DFT results

Boltzmann equation in PET-MAD, on a structure that the potential relaxed and DFT didn't gives tetragonal LiCu2VS4 (P-42m) (temperature: 300) an orientationally averaged κ_ph at T = 300 K from the BTE with MLIP force constants of 6.26 W/(m K), a lattice thermal conductivity along the most conductive direction at 300 K from the Boltzmann transport equation with a machine-learned potential of 8.61 W/(m K), a lowest principal lattice thermal conductivity (LTC) at 300 K from a phonon BTE calculation with a machine learning potential (MLP) of 1.57 W/(m K), a ratio of κ_L along the most conductive direction to that along the least conductive at 300 K (Boltzmann transport, ML interatomic potential) of 5.48, an orientation-averaged phonon thermal conductivity at 300 K excluding phonon-isotope scattering (BTE with MLIP force constants) of 6.31 W/(m K) and an average phonon broadening relative to mode frequency at 300 K from the BTE with a machine-learning force field of 2.3 %.
Boltzmann equation in PET-MAD, on a structure that the potential relaxed and DFT didn't predicts that rhombohedral Mg2AlTaO6 (R3) (temperature: 300) has an orientationally averaged κ_ph at T = 300 K from the BTE with MLIP force constants of 8.46 W/(m K), a lattice thermal conductivity along the most conductive direction at 300 K from the Boltzmann transport equation with a machine-learned potential of 8.81 W/(m K), a lowest principal lattice thermal conductivity (LTC) at 300 K from a phonon BTE calculation with a machine learning potential (MLP) of 7.77 W/(m K), a ratio of κ_L along the most conductive direction to that along the least conductive at 300 K (Boltzmann transport, ML interatomic potential) of 1.13, an orientation-averaged phonon thermal conductivity at 300 K excluding phonon-isotope scattering (BTE with MLIP force constants) of 8.52 W/(m K) and an average phonon broadening relative to mode frequency at 300 K from the BTE with a machine-learning force field of 1.4 %.
Boltzmann equation in PET-MAD, on a structure that the potential relaxed and DFT didn't predicts that rhombohedral PtZrSe4 (R-3m) (temperature: 300) has an orientationally averaged κ_ph at T = 300 K from the BTE with MLIP force constants of 19.97 W/(m K), a lattice thermal conductivity along the most conductive direction at 300 K from the Boltzmann transport equation with a machine-learned potential of 29.54 W/(m K), a lowest principal lattice thermal conductivity (LTC) at 300 K from a phonon BTE calculation with a machine learning potential (MLP) of 0.84 W/(m K), a ratio of κ_L along the most conductive direction to that along the least conductive at 300 K (Boltzmann transport, ML interatomic potential) of 35.23, an orientation-averaged phonon thermal conductivity at 300 K excluding phonon-isotope scattering (BTE with MLIP force constants) of 20.82 W/(m K) and an average phonon broadening relative to mode frequency at 300 K from the BTE with a machine-learning force field of 1.0 %.
In experiments on AlTaO4 (C2/m), the thermal conductivity is 3.9 W/(m K) (polycrystal, 94.5% dense, 298 K, laser flash with DSC heat capacity). Boltzmann equation in PET-MAD, on a structure that the potential relaxed and DFT didn't predicts that AlTaO4 (I41md) (temperature: 300) has an orientationally averaged κ_ph at T = 300 K from the BTE with MLIP force constants of 10.47 W/(m K), a lattice thermal conductivity along the most conductive direction at 300 K from the Boltzmann transport equation with a machine-learned potential of 13.25 W/(m K), a lowest principal lattice thermal conductivity (LTC) at 300 K from a phonon BTE calculation with a machine learning potential (MLP) of 9.08 W/(m K), a ratio of κ_L along the most conductive direction to that along the least conductive at 300 K (Boltzmann transport, ML interatomic potential) of 1.46, an orientation-averaged phonon thermal conductivity at 300 K excluding phonon-isotope scattering (BTE with MLIP force constants) of 10.47 W/(m K) and an average phonon broadening relative to mode frequency at 300 K from the BTE with a machine-learning force field of 1.9 %.
Boltzmann equation in PET-MAD, on a structure that the potential relaxed and DFT didn't gives trigonal YSiTe3 (P-31m) (temperature: 300) an orientationally averaged κ_ph at T = 300 K from the BTE with MLIP force constants of 4.27 W/(m K), a lattice thermal conductivity along the most conductive direction at 300 K from the Boltzmann transport equation with a machine-learned potential of 5.96 W/(m K), a lowest principal lattice thermal conductivity (LTC) at 300 K from a phonon BTE calculation with a machine learning potential (MLP) of 0.90 W/(m K), a ratio of κ_L along the most conductive direction to that along the least conductive at 300 K (Boltzmann transport, ML interatomic potential) of 6.66, an orientation-averaged phonon thermal conductivity at 300 K excluding phonon-isotope scattering (BTE with MLIP force constants) of 4.38 W/(m K) and an average phonon broadening relative to mode frequency at 300 K from the BTE with a machine-learning force field of 0.8 %.
Boltzmann equation in PET-MAD, on a structure that the potential relaxed and DFT didn't predicts that orthorhombic Rb2TeSe2 (Cmc2_1) (temperature: 300) has an orientationally averaged κ_ph at T = 300 K from the BTE with MLIP force constants of 0.54 W/(m K), a lattice thermal conductivity along the most conductive direction at 300 K from the Boltzmann transport equation with a machine-learned potential of 0.64 W/(m K), a lowest principal lattice thermal conductivity (LTC) at 300 K from a phonon BTE calculation with a machine learning potential (MLP) of 0.42 W/(m K), a ratio of κ_L along the most conductive direction to that along the least conductive at 300 K (Boltzmann transport, ML interatomic potential) of 1.54, an orientation-averaged phonon thermal conductivity at 300 K excluding phonon-isotope scattering (BTE with MLIP force constants) of 0.55 W/(m K) and an average phonon broadening relative to mode frequency at 300 K from the BTE with a machine-learning force field of 4.3 %.
Boltzmann equation in PET-MAD, on a structure that the potential relaxed and DFT didn't predicts that rhombohedral Ca6HgSI6Cl6 (R-3) (temperature: 300) has an orientationally averaged κ_ph at T = 300 K from the BTE with MLIP force constants of 0.54 W/(m K), a lattice thermal conductivity along the most conductive direction at 300 K from the Boltzmann transport equation with a machine-learned potential of 0.59 W/(m K), a lowest principal lattice thermal conductivity (LTC) at 300 K from a phonon BTE calculation with a machine learning potential (MLP) of 0.52 W/(m K), a ratio of κ_L along the most conductive direction to that along the least conductive at 300 K (Boltzmann transport, ML interatomic potential) of 1.14, an orientation-averaged phonon thermal conductivity at 300 K excluding phonon-isotope scattering (BTE with MLIP force constants) of 0.54 W/(m K) and an average phonon broadening relative to mode frequency at 300 K from the BTE with a machine-learning force field of 5.5 %.
Boltzmann equation in PET-MAD, on a structure that the potential relaxed and DFT didn't predicts that hexagonal LuF3 (P6_3/m) (temperature: 300) has an orientationally averaged κ_ph at T = 300 K from the BTE with MLIP force constants of 6.29 W/(m K), a lattice thermal conductivity along the most conductive direction at 300 K from the Boltzmann transport equation with a machine-learned potential of 8.78 W/(m K), a lowest principal lattice thermal conductivity (LTC) at 300 K from a phonon BTE calculation with a machine learning potential (MLP) of 5.04 W/(m K), a ratio of κ_L along the most conductive direction to that along the least conductive at 300 K (Boltzmann transport, ML interatomic potential) of 1.74, an orientation-averaged phonon thermal conductivity at 300 K excluding phonon-isotope scattering (BTE with MLIP force constants) of 6.29 W/(m K) and an average phonon broadening relative to mode frequency at 300 K from the BTE with a machine-learning force field of 2.5 %.
Boltzmann equation in PET-MAD, on a structure that the potential relaxed and DFT didn't predicts that Na2CaMgSb2 (Pmc21) (temperature: 300) has an orientationally averaged κ_ph at T = 300 K from the BTE with MLIP force constants of 1.19 W/(m K), a lattice thermal conductivity along the most conductive direction at 300 K from the Boltzmann transport equation with a machine-learned potential of 1.42 W/(m K), a lowest principal lattice thermal conductivity (LTC) at 300 K from a phonon BTE calculation with a machine learning potential (MLP) of 0.81 W/(m K), a ratio of κ_L along the most conductive direction to that along the least conductive at 300 K (Boltzmann transport, ML interatomic potential) of 1.74, an orientation-averaged phonon thermal conductivity at 300 K excluding phonon-isotope scattering (BTE with MLIP force constants) of 1.20 W/(m K) and an average phonon broadening relative to mode frequency at 300 K from the BTE with a machine-learning force field of 2.6 %.
Boltzmann equation in PET-OMAD, on a structure that the potential relaxed and DFT didn't predicts that Zr2Ru3Sb2 (P-4m2) (temperature: 300) has an orientationally averaged κ_ph at T = 300 K from the BTE with MLIP force constants of 6.79 W/(m K), a lattice thermal conductivity along the most conductive direction at 300 K from the Boltzmann transport equation with a machine-learned potential of 7.22 W/(m K), a lowest principal lattice thermal conductivity (LTC) at 300 K from a phonon BTE calculation with a machine learning potential (MLP) of 5.91 W/(m K), a ratio of κ_L along the most conductive direction to that along the least conductive at 300 K (Boltzmann transport, ML interatomic potential) of 1.22, an orientation-averaged phonon thermal conductivity at 300 K excluding phonon-isotope scattering (BTE with MLIP force constants) of 7.18 W/(m K) and an average phonon broadening relative to mode frequency at 300 K from the BTE with a machine-learning force field of 0.6 %.
Boltzmann equation in PET-MAD, on a structure that the potential relaxed and DFT didn't predicts that orthorhombic P2S (Fddd) (temperature: 300) has an orientationally averaged κ_ph at T = 300 K from the BTE with MLIP force constants of 3.03 W/(m K), a lattice thermal conductivity along the most conductive direction at 300 K from the Boltzmann transport equation with a machine-learned potential of 3.37 W/(m K), a lowest principal lattice thermal conductivity (LTC) at 300 K from a phonon BTE calculation with a machine learning potential (MLP) of 2.74 W/(m K), a ratio of κ_L along the most conductive direction to that along the least conductive at 300 K (Boltzmann transport, ML interatomic potential) of 1.23, an orientation-averaged phonon thermal conductivity at 300 K excluding phonon-isotope scattering (BTE with MLIP force constants) of 3.04 W/(m K) and an average phonon broadening relative to mode frequency at 300 K from the BTE with a machine-learning force field of 1.6 %.
Boltzmann equation in PET-MAD, on a structure that the potential relaxed and DFT didn't gives hexagonal RbBaSb (P6_3/mmc) (temperature: 300) an orientationally averaged κ_ph at T = 300 K from the BTE with MLIP force constants of 0.98 W/(m K), a lattice thermal conductivity along the most conductive direction at 300 K from the Boltzmann transport equation with a machine-learned potential of 1.02 W/(m K), a lowest principal lattice thermal conductivity (LTC) at 300 K from a phonon BTE calculation with a machine learning potential (MLP) of 0.97 W/(m K), a ratio of κ_L along the most conductive direction to that along the least conductive at 300 K (Boltzmann transport, ML interatomic potential) of 1.05, an orientation-averaged phonon thermal conductivity at 300 K excluding phonon-isotope scattering (BTE with MLIP force constants) of 0.99 W/(m K) and an average phonon broadening relative to mode frequency at 300 K from the BTE with a machine-learning force field of 3.8 %.
Boltzmann equation in PET-OMat (on a structure that the potential relaxed and DFT didn't) gives PbHfB2O6 (R-3) (temperature: 300) an orientationally averaged κ_ph at T = 300 K from the BTE with MLIP force constants of 2.10 W/(m K), a lattice thermal conductivity along the most conductive direction at 300 K from the Boltzmann transport equation with a machine-learned potential of 2.30 W/(m K), a lowest principal lattice thermal conductivity (LTC) at 300 K from a phonon BTE calculation with a machine learning potential (MLP) of 1.70 W/(m K), a ratio of κ_L along the most conductive direction to that along the least conductive at 300 K (Boltzmann transport, ML interatomic potential) of 1.33, an orientation-averaged phonon thermal conductivity at 300 K excluding phonon-isotope scattering (BTE with MLIP force constants) of 2.10 W/(m K) and an average phonon broadening relative to mode frequency at 300 K from the BTE with a machine-learning force field of 3.3 %.
Boltzmann equation in PET-MAD, on a structure that the potential relaxed and DFT didn't gives monoclinic PdSnF8 (C2) (temperature: 300) an orientationally averaged κ_ph at T = 300 K from the BTE with MLIP force constants of 2.46 W/(m K), a lattice thermal conductivity along the most conductive direction at 300 K from the Boltzmann transport equation with a machine-learned potential of 3.14 W/(m K), a lowest principal lattice thermal conductivity (LTC) at 300 K from a phonon BTE calculation with a machine learning potential (MLP) of 1.54 W/(m K), a ratio of κ_L along the most conductive direction to that along the least conductive at 300 K (Boltzmann transport, ML interatomic potential) of 2.04, an orientation-averaged phonon thermal conductivity at 300 K excluding phonon-isotope scattering (BTE with MLIP force constants) of 2.46 W/(m K) and an average phonon broadening relative to mode frequency at 300 K from the BTE with a machine-learning force field of 3.3 %.
Boltzmann equation in PET-MAD, on a structure that the potential relaxed and DFT didn't predicts that cubic HgIn2S4 (Fd-3m) (temperature: 300) has an orientationally averaged κ_ph at T = 300 K from the BTE with MLIP force constants of 1.19 W/(m K), a lattice thermal conductivity along the most conductive direction at 300 K from the Boltzmann transport equation with a machine-learned potential of 1.19 W/(m K), a lowest principal lattice thermal conductivity (LTC) at 300 K from a phonon BTE calculation with a machine learning potential (MLP) of 1.19 W/(m K), a ratio of κ_L along the most conductive direction to that along the least conductive at 300 K (Boltzmann transport, ML interatomic potential) of 1.00, an orientation-averaged phonon thermal conductivity at 300 K excluding phonon-isotope scattering (BTE with MLIP force constants) of 1.20 W/(m K) and an average phonon broadening relative to mode frequency at 300 K from the BTE with a machine-learning force field of 4.2 %.
Boltzmann equation in PET-MAD, on a structure that the potential relaxed and DFT didn't predicts that trigonal LaThN2Br (P3m1) (temperature: 300) has an orientationally averaged κ_ph at T = 300 K from the BTE with MLIP force constants of 7.84 W/(m K), a lattice thermal conductivity along the most conductive direction at 300 K from the Boltzmann transport equation with a machine-learned potential of 10.59 W/(m K), a lowest principal lattice thermal conductivity (LTC) at 300 K from a phonon BTE calculation with a machine learning potential (MLP) of 2.33 W/(m K), a ratio of κ_L along the most conductive direction to that along the least conductive at 300 K (Boltzmann transport, ML interatomic potential) of 4.55, an orientation-averaged phonon thermal conductivity at 300 K excluding phonon-isotope scattering (BTE with MLIP force constants) of 7.90 W/(m K) and an average phonon broadening relative to mode frequency at 300 K from the BTE with a machine-learning force field of 1.1 %.